DFT (r2SCAN) predicts that ZrNb$_2$Ti$_3$Ge$_2$Si [#38] ((010) biaxial strain, ε = -2.4%) has a V/N of 16 Å³ per atom.
r²SCAN+SOC predicts that Ag$_2$ZnBr$_2$I$_2$ [#1] has a V/N of 33 Å³ per atom.
LAK predicts that RbKHfCl$_6$ [#82] has a V/N of 28 Å³ per atom.
hybrid DFT (HSE06) predicts that Sc$_2$Pt$_9$Ga [#123] has a V/N of 15 Å³ per atom.
DFT (PBEsol) predicts that Cd$_4$Mg$_3$ZnS$_2$Te$_6$ [#8] has a V/N of 30 Å³ per atom.
DFT (LDA) predicts that BaIrPtO$_6$ [#149] ((0001) biaxial strain, ε = +1%) (remark: doubtful) has a V/N of 15 Å³ per atom.
r²SCAN+D3(BJ) predicts that C$_8$H$_{18}$N$_2$S$_4$ [#12] has a V/N of 11 Å³ per atom.
LAK gives HfAlGe [#63] ((001) biaxial strain, ε = +1.5%) a V/N of 18 Å³ per atom.
SevenNet-0 (machine-learned potential) gives SrB$_2$PtO$_6$ [#148] ((0001) biaxial strain, ε = -3.6%) a V/N of 12 Å³ per atom.
PBEsol+D3(BJ) predicts that GaAlSe2 [P-6m2] (-1% biaxial strain in the (0001) plane) has a V/N of 23 Å³ per atom.
r²SCAN+rVV10 gives C$_6$H$_{10}$Cl$_4$N$_4$Pt [#2] a V/N of 12 Å³ per atom. When C6H10Cl4N4Pt (P-1) is measured, the volume is 12.15 Å³/atom (293 K, diffraction).
PET-MAD-S 1.6 (machine-learned potential) predicts that In$_3$AuAl$_2$Sb$_6$ [#25] has a V/N of 32 Å³ per atom.